Calculated properties

Experiment gives Ni0.5Pt0.5 (alloy, Fm-3m) an ordered moment of 0.28 μB (for Ni, magnetic diffuse neutron scattering). Within r²SCAN, NiPt (Pmmm) is found to have a maximum local spin magnetic moment μ_spin within a sphere of 0.93 μB. Sc2Co3Ga5 (Ibam) was studied in r²SCAN, where its maximum local spin magnetic moment μ_spin within a sphere equals 0.87 μB. YbReO3 (Pnma) was studied in r²SCAN, where its maximum local spin magnetic moment μ_spin within a sphere equals 1.12 μB, its avg. spin splitting (VBM − 1 eV to VBM) equals 0.003 eV, its average spin splitting in the lowest 1 eV of unoccupied states equals 0.009 eV and its stabilization energy of the best altermagnetic state over the best competing magnetic state equals 25 meV per magnetic atom. Within r2SCAN+rVV10, FeMoTe2 (P3m1) is found to have a maximum local spin magnetic moment μ_spin within a sphere of 1.41 μB. ScFeNi2C (P4/mmm) was studied in r²SCAN, where its maximum local spin magnetic moment μ_spin within a sphere equals 1.87 μB. Within r2SCAN+U, CaMgMnF6 (P-31c) is found to have a maximum local spin magnetic moment μ_spin within a sphere of 4.32 μB, an avg. spin splitting (VBM − 1 eV to VBM) of 0.001 eV, an average spin splitting in the lowest 1 eV of unoccupied states of 0.002 eV and a stabilization energy of the best altermagnetic state over the best competing magnetic state of 0.1 meV per magnetic atom. NbMn4In (F-43m) was studied in r²SCAN, where its maximum local spin magnetic moment μ_spin within a sphere equals 2.84 μB and its stabilization energy of the best altermagnetic state over the best competing magnetic state equals -65 meV per magnetic atom. Fe3Al2Ge (P63/mmc) was studied in r²SCAN, where its maximum local spin magnetic moment μ_spin within a sphere equals 2.31 μB and its stabilization energy of the best altermagnetic state over the best competing magnetic state equals -291 meV per magnetic atom. Within r²SCAN, AgSnF6 (P-1) is found to have a maximum local spin magnetic moment μ_spin within a sphere of 0.62 μB. Within r²SCAN, La2MnPt3Si4 (P-4m2) is found to have a maximum local spin magnetic moment μ_spin within a sphere of 3.63 μB. Within r²SCAN, β-CeZnPO is found to have a maximum local spin magnetic moment μ_spin within a sphere of 0.90 μB. PuSeF (P2_1/m) was studied in r²SCAN, where its maximum local spin magnetic moment μ_spin within a sphere equals 4.49 μB. Cr2AlC MAX phase (P6_3/mmc) was studied in r²SCAN, where its maximum local spin magnetic moment μ_spin within a sphere equals 1.32 μB. Within r²SCAN, Li2LaNpO2Se2 (P4mm) is found to have a maximum local spin magnetic moment μ_spin within a sphere of 3.32 μB. Within r²SCAN, BaCuCrSe3 (P2_1/m) is found to have a maximum local spin magnetic moment μ_spin within a sphere of 2.96 μB. Within r²SCAN, La2CoCuAg (P21/m) is found to have a maximum local spin magnetic moment μ_spin within a sphere of 1.52 μB.